Computed values

We ran BEEF-vdW on CuW5 [P4/mmm] and found that its mean atomic volume is 16 Å³ per atom.
When Pb4STe3 [P4/mmm] (uniaxially strained by +1% along [001]) is calculated with GFN1-xTB (tight binding), the mean atomic volume is 29 Å³ per atom.
When Ga2B2P3Sb [R3m] (+1.5% (0001) biaxial strain) is calculated with HSE06, the mean atomic volume is 18 Å³ per atom.
We ran PET-OMat-S (machine-learned potential) on Ti3C2N [Immm] (6 GPa) and found that its mean atomic volume is 10 Å³ per atom.
When SnGePb8 [Imm2] is calculated with r²SCAN, the mean atomic volume is 39 Å³ per atom.
We ran r2SCAN+rVV10 on VNi2Al [P4/mmm] (+2% biaxial strain in the (001) plane) and found that its mean atomic volume is 12 Å³ per atom.
When ThNa2Sb2 [P-3m1] is calculated with PBEsol, the mean atomic volume is 31 Å³ per atom.
When GaB5P6 [P3m1] (+1.5% (10-10) biaxial strain) is calculated with PBEsol, the mean atomic volume is 13 Å³ per atom.
When platinum diselenide [R-3m] is calculated with r2SCAN+D3(BJ), the mean atomic volume is 23 Å³ per atom. Experimentally, PtSe2 (P-3m1) has a volume of 20.18 Å³/atom (diffraction).
When NbTi3C2N2 [R3m] (uniaxially strained by -3% along [11-20]) is calculated with HSE06, the mean atomic volume is 10 Å³ per atom.
We ran PBEsol on Au2AsPO8 [P-4] and found that its mean atomic volume is 13 Å³ per atom.
When Al2GaNi4Y [R-3m] is calculated with PBEsol, the mean atomic volume is 14 Å³ per atom.